At the r2SCAN level, CaCu4Sn2 [I4/mcm, no. 140] shows a bulk modulus of 90 GPa. According to r2SCAN, CaSc2S4 [Pnma] has a bulk modulus of 77 GPa. At the r2SCAN+rVV10 level, RbYMnTe3 [Cmcm] shows a bulk modulus of 23 GPa. At the r2SCAN level, Nb5Bi [C2/m, no. 12] shows a bulk modulus of 164 GPa. At the r2SCAN+rVV10 level, MoTe [P63/m, no. 176] shows a bulk modulus of 29 GPa. According to r2SCAN, Y5S6 [C2/m, no. 12] has a bulk modulus of 78 GPa. According to r2SCAN, ZrCoZn [Imma, no. 74] has a bulk modulus of 123 GPa. At the r2SCAN level, ordered Hf0.5Ti0.5O2 [Cmmm, no. 65] shows a bulk modulus of 232 GPa. In experiments on Hf0.5Ti0.5O2 (columbite-type (alpha-PbO2), disordered cations, Pbcn), the bulk modulus is 147 GPa (ceramic, 300 K, high-pressure x-ray diffraction). According to r2SCAN, ZrTiZnN [Cmcm] has a bulk modulus of 162 GPa. At the r2SCAN level, FeB-type MnB [Pnma] shows a bulk modulus of 272 GPa. According to r2SCAN+rVV10, Cu3GeS4 [I-42m] has a bulk modulus of 91 GPa. At the r2SCAN level, DyCoGa [Pnma] shows a bulk modulus of 82 GPa. According to r2SCAN, La6CoPb2 [Fm-3m, no. 225] has a bulk modulus of 38 GPa. According to r2SCAN+rVV10, U3NbC4 [Pm-3m, no. 221] has a bulk modulus of 223 GPa. According to r2SCAN, LaRh5Si2 [Immm, no. 71] has a bulk modulus of 179 GPa. According to r2SCAN+rVV10, ordered Ta0.25Nb0.75Te2 [P-6m2, no. 187] has a bulk modulus of 33 GPa. According to PBEsol, AuTi5N4 [P63/mmc, no. 194] has a bulk modulus of 243 GPa. At the r2SCAN level, V36Rh17AlC18 [P-6m2, no. 187] shows a bulk modulus of 254 GPa. According to r2SCAN+rVV10, Sc4SeS2 [Cmcm] has a bulk modulus of 96 GPa. According to r2SCAN+rVV10, Ba2O [R-3m, no. 166] has a bulk modulus of 28 GPa. At the r2SCAN level, La3VSi6O18 [P1, no. 1] shows a bulk modulus of 76 GPa. At the r2SCAN+U level, CeCrSbO6 [P-31c, no. 163] shows a bulk modulus of 176 GPa. At the r2SCAN level, Li3LaPt2 [P6/mmm, no. 191] shows a bulk modulus of 67 GPa. At the r2SCAN level, K6OI4 [R-3c, no. 167] shows a bulk modulus of 12 GPa. According to r2SCAN, BaCa2Sn2O7 [Cmc21, no. 36] has a bulk modulus of 140 GPa. According to r2SCAN, NiOs2Al3 [Cmmm, no. 65] has a bulk modulus of 223 GPa. At the r2SCAN level, CsK2ScV2O8 [P-3m1, no. 164] shows a bulk modulus of 60 GPa. At the r2SCAN+rVV10 level, ordered Hg0.25Zn0.75S [Pmn21, no. 31] shows a bulk modulus of 76 GPa. At the r2SCAN level, In2V2O7 [Fd-3m, no. 227] shows a bulk modulus of 213 GPa. At the r2SCAN+rVV10 level, TaON [I41md] shows a bulk modulus of 225 GPa. According to r2SCAN, Zr3C2 [R-3m] has a bulk modulus of 143 GPa. According to r2SCAN+rVV10, Al5As3Se3 [Cm, no. 8] has a bulk modulus of 55 GPa.